Simulation summary

Task: estimate the N12 result for MnBi2O6 (space group P-31m) (remark: not the ground state).
Answer: electronic density of states near the Fermi level (within about 0.2 eV) 0.385 states/eV per atom, spin polarization near the Fermi level 1.57 % and maximum atom-resolved spin moment 2.479 Bohr magnetons

Experimentally, BeSiN2 (Pna21) has a volume of 8.36 Å³/atom (diffraction).
Task: estimate the PET-OMAD-S (machine-learned potential) result for chalcopyrite BeSiN2 (space group I-42d).
Answer: V/N 8 Å³/atom

Task: estimate the DFT-PBEsol result for CoPt2Al4 (space group C2/m).
Answer: V/N 15 Å³/atom

Q: What does DFT (LDA) give for CdNbF6 (space group Fm-3m) (fixed PbNbF6 cell) (remark: doubtful: the average over energy may be far from the value at the Fermi level itself, and can even change the other way)?
A: The electronic density of states near the Fermi level (within about 0.2 eV) is 0.567 states/eV per atom.

Task: estimate the DFT (LDA) result for LiHfIrGe (space group F-43m).
Answer: bulk modulus K 178 GPa

Task: estimate the DFT (LDA) result for ZrHf2Se6 (space group P-31m) (remark: doubtful: it includes the strain energy of another functional's geometry).
Answer: ΔEf -1.3 eV per atom

Q: What does DFT-HSE06 give for Mg2Ti2Ir2InAl (space group P-4m2) (-0.5% biaxial strain in the (001) plane)?
A: The calculated Eg is 1.2 eV.

Q: What does DFT-PBEsol give for LiGaCl3Br (space group P1) (remark: without LO-TO splitting)?
A: The highest phonon wavenumber at q = 0 (without LO–TO splitting) is 361 cm-1.

Q: What does DFT-PBEsol give for In5Ga2PSb6 (space group R3m) ((0001) plane strained biaxially by +2%, remaining dimensions unchanged)?
A: The energy relative to the unstrained structure is 8.174 meV atom⁻¹ and the average in-plane stress (tensile positive) is 2.024 GPa.

Q: What does DFT-r2SCAN give for TaZrW2C3 (space group R3m)?
A: The V/N is 12 Å³/atom.

Q: What does DFT-r2SCAN give for Sc2CoNiO6 (space group P2_1/c)?
A: The maximum atom-resolved spin moment is 0.899 Bohr magnetons.

Q: What does PET-OMat-S (machine-learned potential) give for Mg2HgS2Te (space group I-4m2)?
A: The polycrystalline shear modulus in the Voigt-Reuss-Hill approximation is 15.28 GPa, the VRH Young's modulus is 41.23 GPa, the C11 is 74.92 GPa, the C12 is 26.28 GPa, the C13 is 38.00 GPa and the C33 is 56.18 GPa.

Task: estimate the DFT-PBEsol result for MgAg2SiSe4 (space group I-42m) (remark: without LO-TO splitting).
Answer: highest phonon wavenumber at q = 0 (without LO–TO splitting) 404 cm-1

Q: What does MACE-MPA-0 (machine-learned potential) give for Zr8V (space group I4/mmm) (remark: without LO-TO splitting)?
A: The highest phonon wavenumber at q = 0 (without LO–TO splitting) is 127 cm-1.

Task: estimate the DFT (LDA) result for TiPdSi (space group Pnma) (remark: doubtful: it includes the strain energy of another functional's geometry).
Answer: ΔEf -0.9 eV per atom

Q: What does PET-MAD-S 1.6 (machine-learned potential) give for CdHgZn2S4 (space group I-42m) (+1% uniaxial strain along [001])?
A: The energy relative to the unstrained structure is 0.292 meV atom⁻¹ and the uniaxial normal stress (compression negative) is 0.411 GPa.